Computed values

NbW2RuN4 (P3m1) / PET-MAD-S 1.6 (machine-learned potential) / elastic constant C44 133.7 GPa / Poisson's ratio (Hill average) 0.305 / longitudinal speed of sound in a polycrystal 5.889 km/s / transverse speed of sound in a polycrystal 3.120 km/s / elastic Debye temperature 478.1 K
BeZn3Se2Te2 (Pmm2) / PBEsol (remark: without LO-TO splitting) / top optical phonon 477 cm-1
LiRbTe (F-43m) / PET-OMAD-S (machine-learned potential) / energy of formation -0.8 eV/atom
Ba2ZnTe2F2 (P-4m2), shear strain of +1.12% between the [001] and [100] directions / r2SCAN (remark: without LO-TO splitting) / top optical phonon 259 cm-1
Gd2S3-type scandium oxide (Pnma) / HSE06 / calculated smallest direct gap 4.040 eV; vs measured: Sc2O3 (Ia-3): band gap 6.0 eV (approximate)
K3Ta2BiO9 (P-3m1), (0001) biaxial strain, ε_∥ = +2.25%, ε_⊥ = 0 / MACE-MPA-0 (machine-learned potential) / energy relative to the unstrained cell 13.65 meV/atom / mean in-plane stress, positive in tension 6.581 GPa
Nb2NiSi2 (Immm) / PBEsol (remark: without LO-TO splitting) / top optical phonon 489 cm-1
aluminum phosphide (P4_2/mnm), +3% uniaxial strain parallel to [001] / r2SCAN / calculated smallest direct gap 1.730 eV; vs measured: unstrained AlP (zincblende, F-43m): smallest direct gap 3.63 eV (4 K, optical)
Na2LiTlI4 (Cmmm), (010) biaxial strain, ε_∥ = +1%, ε_⊥ = 0 / RS-DDH / calculated band gap 4.3 eV
AsOF (P-1), at 8 gigapascals / rVV10 (remark: without LO-TO splitting) / top optical phonon 642 cm-1
WRu3 (P6_3/mmc) / HSE06 (remark: doubtful: it includes the strain energy of another functional's geometry) / energy of formation -0.1 eV/atom
Sc3As2S (Immm), at 15 gigapascals / LDA / volume 16 Å³/atom
Ti3Mg2 (R-3m), -0.8% biaxial strain in the (0001) plane / PBEsol / lowest optical phonon at the zone centre (negative if imaginary) 155.2 cm⁻¹
Si3C (C2/m), (001) biaxial strain, ε_∥ = +1.5%, ε_⊥ = 0 / PBEsol / mean distance to the nearest neighbour 1.980 Å / shortest distance from Si to its first shell of neighbours 2.009 Å
Sr3CaZn2N3Cl3 (Cm) / PET-MAD-S 1.6+D3(BJ) (machine-learned potential) / volume 19 Å³/atom
ScAlN2 (P-4m2), (001) biaxial strain, ε_∥ = +2%, ε_⊥ = 0 / WC / calculated smallest direct gap 2.794 eV
HfZr2SiO8 (I-42m), at 5 gigapascals / PBEsol (remark: without LO-TO splitting) / top optical phonon 846 cm-1
CuAgS (C2/m) / r2SCAN+D3(BJ) (remark: doubtful: the cell and its end members may not have kept one structure) / energy of mixing from Cu2S and Ag2S in the C2/m structure 11.44 meV/atom
LaIr2B2C (I4/mmm) / HSE06 / calculated band gap 0.0 eV
Rb4ZnAs2 (R-3m) / PBE0 / calculated smallest direct gap 1.989 eV
Hf6PtAl2 (P-62m), at 6 gigapascals / r2SCAN / change in volume -4.168 %
In2GaPSb2 (P-4m2) / PET-OMat-S (machine-learned potential) / shear modulus (Hill average) 24.77 GPa / Young's modulus (Hill average) 62.85 GPa / elastic constant C11 85.03 GPa / elastic constant C12 17.73 GPa / elastic constant C13 33.87 GPa / elastic constant C33 66.77 GPa
CsKBe2Br6 (Cm) / DD-RSH-CAM / calculated band gap 7.5 eV
BaCa4Te5 (C2/m) / MACE-MPA-0 (machine-learned potential) / energy of formation -1.7 eV/atom
Ba2HFCl2 (P-4m2) / optPBE-vdW (remark: without LO-TO splitting) / top optical phonon 827 cm-1
BaCu2O2 (I41/amd) / LDA (VWN) / calculated smallest direct gap 1.362 eV
L12-ordered CrPt3 / HSE06 / volume 15 Å³/atom; vs measured: volume 14.52 Å³/atom (diffraction)
YCu4Ag (F-43m) / PBEsol / Drude plasma energy (mean over directions) 3.240 eV / resistivity times mean free path, ρλ (mean over directions) 17.58 10⁻¹⁶ Ω m² / Poisson's ratio (Hill average) 0.349 / longitudinal speed of sound in a polycrystal 4.596 km/s / transverse speed of sound in a polycrystal 2.215 km/s / elastic Debye temperature 304.0 K; vs measured: Debye temperature 294 K (calorimetric, relaxation calorimetry)
NbRuRhPt (Pmmm) / HSE06 / density of states within about 0.2 eV of the Fermi level 0.309 states/eV per atom / mean Fermi velocity 7.468 10⁵ m/s
Cu2AgZn (P4/mmm) / PBEsol / volume 13 Å³/atom
Fe2CoPd3 (P2/m) / HSE06 / calculated band gap 0.0 eV
SrCd2O3 (Cmmm) / CHGNet 0.3.0 (machine-learned potential) (remark: without LO-TO splitting) / top optical phonon 559 cm-1